Calculated properties

formula; space group; case; functional; remark; result; experiment
Bi1 Hf1 Sb1; No. 129; periodic 1/1 multilayer; DFT-PBEsol; -; "density of states within about 0.4 eV of the Fermi level 0.342 states/eV per atom; shear modulus (Hill average) 32.47 GPa; Young's modulus (Hill average) 86.61 GPa; elastic constant C11 122.0 GPa; elastic constant C13 48.98 GPa; elastic constant C33 156.1 GPa"; -
La1 P4 Sc1 Zr2; No. 11; periodic 2/2 multilayer; DFT (LDA); -; density of states within about 0.4 eV of the Fermi level 0.365 states/eV per atom; -
Cu3 Sn1; No. 139; -; DFT-r2SCAN; -; density of states within about 0.4 eV of the Fermi level 0.238 states/eV per atom; -
ordered Mg2Zn1.5Cd1.5Co; No. 166; periodic 1/1 multilayer; DFT-HSE06; -; "density of states within about 0.4 eV of the Fermi level 0.237 states/eV per atom; spin polarisation near the Fermi level -16.31 %; largest spin moment on one atom 1.926 μB"; -
Au1 Cd1 Ti4; No. 123; periodic 1/1 multilayer; DFT-HSE06; -; density of states within about 0.4 eV of the Fermi level 0.477 states/eV per atom; -
ordered HfNbCSe0.5S0.5; No. 156; periodic 2/2 multilayer; WC; -; density of states within about 0.4 eV of the Fermi level 0.356 states/eV per atom; -
Ni2TeSe6; P-31m; -; TASK; -; density of states within about 0.4 eV of the Fermi level 0.517 states/eV per atom; -
Cu3 Ga2 Hf2 Ni1; No. 156; -; optB86b-vdW; -; density of states within about 0.4 eV of the Fermi level 0.459 states/eV per atom; -
Cr1 Mo1 P2; No. 164; periodic 1/1 multilayer; r2SCAN-L; -; density of states within about 0.4 eV of the Fermi level 0.582 states/eV per atom; -
Ge1 Mn1 Nd1; No. 129; -; DFT-PBEsol; not the ground state; "density of states within about 0.4 eV of the Fermi level 2.817 states/eV per atom; spin polarisation near the Fermi level 66.24 %; largest spin moment on one atom 3.106 μB"; ordered moment 3.17 μB (for Mn, 2 K, neutron powder diffraction)
Ir4 Li1 Mg1 Sn4; No. 25; periodic 1/1 multilayer; LDA (VWN); -; density of states within about 0.4 eV of the Fermi level 0.422 states/eV per atom; -
AgAu; Pbcm; 2 + 2 superlattice; MS2; -; density of states within about 0.4 eV of the Fermi level 0.294 states/eV per atom; -
Au1 Cu3; No. 139; -; DFT-r2SCAN; -; density of states within about 0.4 eV of the Fermi level 0.275 states/eV per atom; -
SmScP2; R-3m; -; DFT-PBEsol; -; "density of states within about 0.4 eV of the Fermi level 1.994 states/eV per atom; spin polarisation near the Fermi level 88.31 %; largest spin moment on one atom 5.194 μB"; -
Cr4 Hf1 Nb1; No. 216; -; DFT-PBEsol; -; "density of states within about 0.4 eV of the Fermi level 0.772 states/eV per atom; shear modulus (Hill average) 82.00 GPa; Young's modulus (Hill average) 219.5 GPa; elastic constant C11 325.8 GPa; elastic constant C12 176.8 GPa; elastic constant C44 87.43 GPa"; -
C1 P1 Y10; No. 166; periodic 2/2 multilayer; DFT-PBEsol; -; density of states within about 0.4 eV of the Fermi level 1.225 states/eV per atom; -
Cu1 Dy1 O1 Te1; No. 129; -; optPBE-vdW; -; "density of states within about 0.4 eV of the Fermi level 1.325 states/eV per atom; spin polarisation near the Fermi level -87.94 %; largest spin moment on one atom 4.666 μB"; -
Cu3 Li2 Ni3; No. 166; periodic 2/2 multilayer; DFT-r2SCAN; -; "density of states within about 0.4 eV of the Fermi level 0.628 states/eV per atom; spin polarisation near the Fermi level -47.41 %; largest spin moment on one atom 0.493 μB"; -
B2 Co1 Sc1; No. 38; -; DFT-PBEsol; -; "density of states within about 0.4 eV of the Fermi level 0.683 states/eV per atom; shear modulus (Hill average) 72.66 GPa; Young's modulus (Hill average) 187.1 GPa; highest zone-centre vibration of the computed cell 969.8 cm⁻¹; Poisson's ratio (Hill average) 0.288; longitudinal speed of sound in a polycrystal 7.207 km/s"; -
Ti4SnSb; P-6m2; 1 + 1 superlattice; DFT-r2SCAN; -; density of states within about 0.4 eV of the Fermi level 0.966 states/eV per atom; -
SnBiTe3; P21/m; -; rev-vdW-DF2; -; density of states within about 0.4 eV of the Fermi level 0.497 states/eV per atom; -
Co1 Mg1 Pt1 Si2; No. 12; periodic 1/1 multilayer; DFT-HSE06; -; density of states within about 0.4 eV of the Fermi level 0.299 states/eV per atom; -
ordered PtIn0.5Ga0.5Si; No. 115; periodic 1/1 multilayer; r2SCAN-L; -; density of states within about 0.4 eV of the Fermi level 0.335 states/eV per atom; -
In1 Ni1 Pt1 Y1; No. 186; -; DFT (LDA); -; density of states within about 0.4 eV of the Fermi level 0.602 states/eV per atom; -